Computed values

Within r²SCAN, the tetragonal Sc₃Co₂Pd (110) surface (P4/mmm) (8.9 Å thin film) is found to have a calculated band gap of 0.0 eV.

the trigonal La₃Te₂S (112̄0) surface (P3̄m1) (8.6 Å thin film) was studied in HSE12s, where its calculated band gap equals 0.0 eV.

Within HSE, the monoclinic Ga₂AlAsTe₃ (010) surface (Cm) (8.2 Å thin film) is found to have a calculated band gap of 1.8 eV.

the trigonal IrPd₂Te₆ (101̄0) surface (P3̄1m) (12.3 Å thin film) was studied in HSE, where its calculated band gap equals 0.0 eV.

the tetragonal V₄AgS₈ (001) surface (I4̄m2) (4.8 Å thin film) was studied in r²SCAN+D3(BJ), where its calculated band gap equals 0.0 eV.

Within GGA-PBEsol, the orthorhombic EuFeO₃ (100) surface (Pnma) (10.7 Å thin film) (remark: not the ground state) is found to have a calculated band gap of 0.0 eV. As measured, EuFeO3 (Pnma) has a band gap of 2.39 eV (nanostructure, diffuse reflectance).

Within optB88-vdW, the hexagonal LuCuSi (112̄0) surface (P6₃/mmc) (8.1 Å thin film) is found to have a calculated band gap of 0.0 eV.

Within r²SCAN+D4, monoclinic ordered SrAl₀.₇₅In₀.₂₅ (Pm) is found to have a calculated band gap of 0.0 eV.

CdHg3BeSTe4 (Pm) was studied in HSE, where its calculated band gap equals 0.3 eV.

Within HSE, the trigonal Hf₂Pd₃In (101̄0) surface (P3̄m1) (12.0 Å thin film) is found to have a calculated band gap of 0.0 eV.

the monoclinic Mg₅YAg₆ (001) surface (P2/m) (7.1 Å thin film) was studied in optB88-vdW, where its calculated band gap equals 0.0 eV.

Within HSE, the monoclinic AgInSn₃ (100) surface (C2/m) (9.2 Å thin film) is found to have a calculated band gap of 0.0 eV.

Within HISS, the tetragonal MoPt₂Cu (110) surface (P4/mmm) (5.8 Å thin film) is found to have a calculated band gap of 0.0 eV.

A two-dimensional crystal of monoclinic AgBrCl (Cm) (2 monolayers) was studied in HSE06+D3(BJ), where its calculated band gap equals 0.0 eV.

monoclinic Ba₄SiCl₄ (C2/m) was studied in MS1, where its calculated band gap equals 0.7 eV.

the tetragonal Li₂SrSnSe₄ (100) surface (I4̄2m) (7.0 Å thin film) was studied in HSE, where its calculated band gap equals 3.2 eV.